First-principles data

crystal, symmetry, case, theory, volume [Å³/atom], observed
TiO2-II, #60, "(010) biaxial strain, ε = -1%", Buckingham (force field), 10, unstrained TiO2 (P42/mnm): volume 10.39 Å³/atom (diffraction)
Ruddlesden–Popper KLaTiO4, -, -, TPSS, 14, "volume 14.20 Å³/atom (298 K, diffraction)"
γ′-TaCo3, -, "(110) biaxial strain, ε = -0.75%", DFT (PBEsol), 12, unstrained TaCo3 (Pm-3m): volume 12.36 Å³/atom (diffraction)
Mn2ZnAl, #123, +1.6% uniaxial strain parallel to [001], PET-OMat-S (machine-learned potential), 13, -
LiTiO2, #123, -, CHGNet 0.3.0 (machine-learned potential), 9, -
MgNi2O3, #164, -, DFT (PBEsol), 9, -
cubic SrRuO3, #221, at 5 GPa, PET-OMat-S (machine-learned potential), 12, SrRuO3 (Pnma) at ambient pressure: volume 12.08 Å³/atom (diffraction)
FePtPdNi, #47, "(001) biaxial strain, ε = -1.2%", DFT (PBE), 14, -
InGa4Sb5, #8, -, SevenNet-l3i5 (machine-learned potential), 31, -
MgZnTe2, #156, "(0001) biaxial strain, ε = -1.6%", PBE+D3(BJ), 30, -
Ga3Al2InN3P3, #157, "(11-20) biaxial strain, ε = +3%", PET-MAD-S 1.6 (machine-learned potential), 17, -
Ti8C5, #166, "(0001) biaxial strain, ε = -1.5%", GFN1-xTB (tight binding), 12, -